HISS gives Co<sub>2</sub>P<sub>2</sub>O<sub>7</sub> (P2<sub>1</sub>/c) (remark: not the ground state) a calculated band gap of 6.28 eV.
HSEsol gives TiTe<sub>3</sub> (P2<sub>1</sub>/m) a calculated band gap of 0.00 eV.
HSE06 predicts that a (0001) slab of Ni3Sn-type La<sub>3</sub>Al (8.1 Å thick layer) has a calculated band gap of 0.00 eV. Experiment gives bulk La3Al (P63/mmc) a band gap of 0 eV (a metal, no gap).
r2SCAN gives GeS<sub>2</sub> (Fdd2) (remark: doubtful: it relaxed to a cell whose proportions differ from the given one's by over 8%) a calculated band gap of 2.82 eV. Measurements on GeS2 (phase not stated) find a band gap of 3.4 eV.
r2SCAN gives a (11-20) slab of Hg<sub>2</sub>ZnSTe<sub>2</sub> (P3m1) (4.4 Å thick layer) a calculated band gap of 1.85 eV.
HSE06 predicts that LaZn<sub>2</sub>GaGe (Imm2) has a calculated band gap of 0.00 eV.
HSE06 predicts that TlHF<sub>2</sub> (C2/m) has a calculated band gap of 4.77 eV.
HISS+SOC gives a (100) slab of CaPt<sub>2</sub>Ga<sub>2</sub> (P4/nmm) (8.2 Å thick layer) a calculated band gap of 0.00 eV.
rVV10 gives RhGaSe3 (P21/m) a calculated band gap of 0.48 eV.
rev-vdW-DF2 predicts that In<sub>2</sub>AlGaSSe<sub>3</sub> (Pm) has a calculated band gap of 0.73 eV.
HSE06 predicts that a (100) slab of MgPdGa (Pnma) (11.6 Å thick layer) has a calculated band gap of 0.00 eV.
r2SCAN+SOC gives the (010) surface of TaRh6Pt5 (Cmmm) (11.6 Å film) a calculated band gap of 0.00 eV.
r2SCAN predicts that a (010) slab of Ag<sub>3</sub>SeF<sub>2</sub> (Immm) (7.7 Å thick layer) has a calculated band gap of 0.00 eV.
PBEsol+D3 predicts that a (010) slab of Cd<sub>2</sub>Zn<sub>3</sub>Se<sub>2</sub>Te<sub>3</sub> (Cm) (8.6 Å thick layer) has a calculated band gap of 1.75 eV.
r2SCAN0 gives Ca<sub>3</sub>CoMnO<sub>6</sub> (R-3c) a calculated band gap of 3.94 eV. As measured, Ca3CoMnO6 (R-3c) has a band gap of 1.73 eV (film, UV-visible absorption).
HSE06 predicts that the (0001) surface of MgSnP (R-3m) (9.1 Å film) has a calculated band gap of 0.76 eV.
HSEsol gives a (100) slab of Mg<sub>2</sub>Ru<sub>2</sub>P (P4/mbm) (6.0 Å thick layer) a calculated band gap of 0.00 eV.
HSE12s predicts that the (101) surface of Ta3B2 (P4/mbm) (4.3 Å film) has a calculated band gap of 0.00 eV.
HISS predicts that a (010) slab of Cd<sub>4</sub>HgS<sub>3</sub>Te<sub>2</sub> (Cm) (6.5 Å thick layer) has a calculated band gap of 2.61 eV.
r2SCAN+D3(BJ) predicts that a 2D slab of ZrSe<sub>2</sub>I<sub>2</sub> (C2/m) (thickness of 4 layers) (remark: doubtful: the cell may not be fully relaxed) has a calculated band gap of 1.43 eV.
HSE06 predicts that LiNbO3-type ZnSnO<sub>3</sub> (R3c) has a calculated band gap of 3.20 eV. In experiments on ZnSnO3 (R3c), the band gap is 3.4 eV.
HSE06 gives Hf<sub>2</sub>ZrRhAu<sub>2</sub>Al<sub>3</sub> (Amm2) a calculated band gap of 0.00 eV.
HSE06 predicts that YSc<sub>2</sub>PtGa<sub>3</sub>Ge<sub>2</sub> (Amm2) has a calculated band gap of 0.00 eV.
HSE06 predicts that Au<sub>3</sub>Sn<sub>2</sub>Bi (P2<sub>1</sub>/m) has a calculated band gap of 0.00 eV.
MVS predicts that the (001) surface of Rb2K2OBr2 (I4/mmm) (8.6 Å film) has a calculated band gap of 2.17 eV.
HSE06 predicts that a (110) slab of Ta<sub>3</sub>Pt<sub>4</sub> (I4/mmm) (7.1 Å thick layer) has a calculated band gap of 0.00 eV.
HSE12s gives Sr<sub>6</sub>Te<sub>3</sub>S<sub>2</sub>Se (C2) a calculated band gap of 2.57 eV.
HSE06 predicts that a (101) slab of Zr<sub>4</sub>CoPd (P4/mcc) (8.2 Å thick layer) has a calculated band gap of 0.00 eV.
HSE12s gives a (311) slab of RhSn<sub>2</sub> (Fm-3m) (11.4 Å thick layer) a calculated band gap of 0.00 eV. In the lab, bulk RhSn2 (C16, I4/mcm) shows a band gap of 0 eV (a metal, no gap).
mTASK predicts that a (010) film of HCdOF (about 11 Å thick (on the ordered crystal's own axes)) has a calculated band gap of 4.39 eV.
N12-SX predicts that the (010) surface of Cd2HgS3 (Cmc21) (10.8 Å film) has a calculated band gap of 2.08 eV.
LDA gives LaYAgAl (F-43m) a calculated band gap of 0.00 eV.